Computed values

β-Sn (+2.4% biaxial strain in the (001) plane) was studied in PBEsol, where its DOS near EF (about ±0.2 eV) equals 0.487 states/eV per atom, its Fermi velocity averaged over the Fermi surface equals 12.91 10⁵ m/s, its direction-averaged ωp equals 9.209 eV, its in-plane Drude plasma frequency equals 9.497 eV, its intraband plasma energy for polarisation parallel to the c axis equals 8.604 eV and its directionally averaged resistivity–mean free path product equals 8.034 10⁻¹⁶ Ω m².

ordered AlSb0.25P0.75 [P-43m, no. 215] was studied in PET-MAD-S 1.6+D3(BJ) (machine-learned potential), where its formation energy referenced to the F-43m phases of AlP and AlSb equals 70.89 meV per atom.

Within PET-MAD-S 1.6 (machine-learned potential), KNa2Sb (potassium sodium antimonide) [Fm-3m, no. 225] is found to have a cell volume per atom of 28 Å^3/atom.

spinel Li2MoO4 was studied in HSE06@PBE, where its calculated Eg equals 5.8 eV.

Within LDA, intermetallic Ca2Bi [I4/mmm, no. 139] is found to have a cell volume per atom of 31 Å^3/atom. As measured, Ca2Bi (I4/mmm) has a volume of 30.71 Å³/atom (diffraction).

Within rev-vdW-DF2, Li3Sb (lithium antimonide) [Fm-3m, no. 225] is found to have a calculated smallest valence-to-conduction band gap at the same k-point of 2.302 eV. When Li3Sb (Fm-3m) is measured, the smallest direct gap is 3.1 eV (film, optical).

2H-SnS2 [P-3m1, no. 164] was studied in PBE+D3, where its cell volume per atom equals 23 Å^3/atom.

TiTaMoAl5 [P4/mmm] was studied in PET-OMAD-S (machine-learned potential), where its heat of formation equals -0.2 eV per atom.